DFT results

rock-salt InSb (Fm-3m) by DFT-r2SCAN → cell volume per atom 28.2 Å³/atom [measured: InSb (F-43m): volume = 33.98 Å³/atom (diffraction)]
hexagonal CsNbCl3 (P6_3/mmc) by r2SCAN+rVV10 → magnetization M 0.00 μB/atom